Calculations on Mg2SnSiN4 in I-4, No. 82 (+1.5% equibiaxial strain in (100)) with LDA yield a CBM effective mass of 0.27 m₀.
Calculations on Cs2AgAuCl6 in Fm-3m, No. 225 with PET-OMat-S (machine-learned potential) yield a formation energy per atom of -1.21 eV atom⁻¹.
As measured, unstrained Ca2MgH4P2O10 (P-1) has a volume of 9.77 Å³/atom (diffraction). Calculations on collinsite (Ca2MgH4P2O10) (+1% equibiaxial strain in (001)) with MACE-MPA-0 (machine-learned potential) yield a volume of 10.3 A^3/atom.
With PBE+U, we obtain for Ba3Cr2MnO9 in C2 a formation energy per atom of -2.57 eV atom⁻¹.
Calculations on Li4SrSe2Br2 in P4/mmm, No. 123 with GGA-PBE yield a cell parameter a of 4.555 Å, a unit cell dimension c of 11.32 Å, a ρ of 3.063 g/cc, a mean nearest-neighbour (NN) spacing of 2.645 Å, a shortest center-to-vertex distance in the Br coordination polyhedron of 2.870 Å and a maximum distance from Br to its first-shell neighbors of 3.221 Å.
As measured, unstrained PtSi (phase not stated) has a band gap of 0 eV (metallic, no gap). With GGA-PBE, we obtain for PtSi in Pm-3m, No. 221 (in the unit cell of CoSi) a theoretical band gap of 0.00 eV.
Calculations on SnPtS2Se2 in P2/m, No. 10 with PBE+D3(BJ) (remark: doubtful: the gap is so narrow that the bands may be inverted) yield a CBM effective mass of 0.61 m₀.
Calculations on Mg2AlTaO6 in Fm-3m, No. 225 with MACE-MPA-0 (machine-learned potential) (remark: without LO-TO splitting) yield a highest phonon wavenumber at q = 0 (without LO–TO splitting) of 929 1/cm.